crystal & space group & case & method & remark & result & measured \\
\hline
Li$_{2}$PbSi & #194 & at a pressure of 2 GPa & PW91 & doubtful & near-Fermi-level density of states (DOS, window half-width ≈ 0.2 eV) 0.327 states/eV per atom & - \\
AgCuS (copper silver sulfide) & #63 & - & PET-OMat-S (machine-learned potential) & - & bulk modulus B 43 GPa & - \\
ordered InSb$_{0.25}$P$_{0.75}$ & #215 & - & RPBE & doubtful: it includes the strain energy of another functional's geometry & E$_{form}$ -0.19 eV atom⁻¹ & - \\
ordered Sc$_{0.5}$Al$_{0.5}$N & #123 & uniaxial strain ε = -2% along [100] & B3LYP & - & calculated direct band gap 2.158 eV & - \\
murashkoite (iron(III) phosphide) & - & - & DFT-r2SCAN & doubtful & near-Fermi-level density of states (DOS, window half-width ≈ 0.2 eV) 0.084 states/eV per atom & - \\
MnPtAs & #216 & spins antiparallel between neighbouring (111) planes & DFT-PBE & - & near-Fermi-level density of states (DOS, window half-width ≈ 0.4 eV) 0.530 states/eV per atom; highest spin magnetic moment among all atomic sites 3.735 μ_B & - \\
GaP (gallium monophosphide) & #166 & - & DFT-PBE & - & average volume per atom 21.0 Å3/atom & GaP (F-43m): volume 20.24 Å³/atom (diffraction) \\
InAl$_{2}$AsSb$_{2}$ & #156 & - & MS2 & doubtful: the gap is so narrow that the bands may be inverted & conduction-band effective mass 0.10 m0 & - \\
NaSbF$_{4}$ (sodium tetrafluoroantimonate(III)) & #166 & - & r2SCAN+D3(BJ) & doubtful & conduction-band effective mass 1.42 m0 & - \\
WSb & #194 & - & MACE-MPA-0 (machine-learned potential) & - & average volume per atom 21.5 Å3/atom & - \\
Hf4TiGeSi2O16 & P-4m2 & - & PET-OMat-S (machine-learned potential) & - & average volume per atom 11.5 Å3/atom & - \\
rock-salt magnesium monoxide & - & - & WC & - & average volume per atom 9.4 Å3/atom & volume 9.35 Å³/atom (300 K, diffraction) \\